compound  space group  case  functional  volume per atom [A^3/atom]  expt.
Ge1 Sn1 Te4  No. 164  -  DFT (LDA)  28.3  -
rutile tin dioxide  No. 136  -  DFT-PBE  12.5  volume = 11.91 Å³/atom (diffraction)
Sc2 Si1 Zn1  No. 123  at p = 1.5 GPa  DFT (LDA)  16.7  -
Ga2 Li2 S1 Se3  No. 8  -  DFT-PBEsol  22.0  -
Cd1 Mg1 Te2  No. 115  -0.8% [001] uniaxial strain  PET-OMat-S (machine-learned potential)  35.4  -
O2 Sn1 Zn1  No. 99  -  DFT (LDA)  15.6  -
Bi3 S3 Sb1 Te3  No. 160  +2% [1-100] uniaxial strain  SevenNet-0+D3(BJ) (machine-learned potential)  28.6  -
B2 Mg1 O6 Sr2  No. 12  under biaxial strain of +1.5% in the (010) plane  MACE-MPA-0 (machine-learned potential)  12.1  unstrained B2 Mg1 O6 Sr2 (C2/m): volume = 11.35 Å³/atom (113 K, diffraction)